Calculated properties

## Sr6SnO8 [Fm-3m]
HSE06 with independent particles, at long wavelengths results
static birefringence Δn (HSE06, IPA): 0.000
long-wavelength refractive index (HSE06-IPA): 1.77

## Cs2KMoF6 [Fm-3m, no. 225]
HSE06 with independent particles, at long wavelengths results
static birefringence Δn (HSE06, IPA): 0.000
long-wavelength refractive index (HSE06-IPA): 1.52

## Zn2WO4 [C2/c, no. 15]
HSE06 with independent particles, at long wavelengths results
static birefringence Δn (HSE06, IPA): 0.205
long-wavelength refractive index (HSE06-IPA): 2.41

## Al4V2O9 [P-3c1, no. 165]
HSE06 with independent particles, at long wavelengths results
static birefringence Δn (HSE06, IPA): 0.033
long-wavelength refractive index (HSE06-IPA): 1.87

## Sr3Al2O6 [Cm]
HSE06 with independent particles, at long wavelengths results
static birefringence Δn (HSE06, IPA): 0.029
long-wavelength refractive index (HSE06-IPA): 1.63
measured: Sr3Al2O6 (Pa-3): refractive index = 1.728 (powder, at 589 nm, grain immersion)

## SrMnPF [P4/nmm]
HSE06 with independent particles, at long wavelengths results
static birefringence Δn (HSE06, IPA): 0.273
long-wavelength refractive index (HSE06-IPA): 2.47

## Sr2TmTaO6 [Imm2]
HSE06 with independent particles, at long wavelengths results
static birefringence Δn (HSE06, IPA): 0.002
long-wavelength refractive index (HSE06-IPA): 1.92

## AgCd2InSe4 [I-42m, no. 121]
HSE06 with independent particles, at long wavelengths results
static birefringence Δn (HSE06, IPA): 0.014
long-wavelength refractive index (HSE06-IPA): 2.49